Simulation summary

Formula  Symmetry  System  Theory  Remark  Mean atomic volume [Å³ per atom]  observed
ordered Mg0.4Zn0.6O  R3m  -  PBE  -  12.4  -
chromium bismuth molybdenum antimonide (CrBiMoSb3)  Pm  ε_[100] = -1.2%, uniaxial  PW91  doubtful  25.4  -
ordered Hf0.5Ti0.5N  P-6m2  -  PET-OMat-S (machine-learned potential)  -  10.7  -
Fe-Co-Ni compound Fe3CoNi2  P4/mmm  under biaxial strain of +2% in the (001) plane  MEAM (force field)  -  11.6  -
tin lead silicide (Sn3Pb3Si2)  Pmm2  under an applied pressure of 1 GPa  PBEsol  -  32.1  -
RuMoN2  R-3m  at 2 GPa  LDA  -  9.5  -
hcp iridium  -  under biaxial strain of +2% in the (0001) plane  LAK  -  15.1  unstrained Ir (Fm-3m): volume 14.15 Å³/atom (diffraction)
Pd-Ni-Cu-Ag compound PdNiCuAg  Cm  -  PBE  -  14.1  -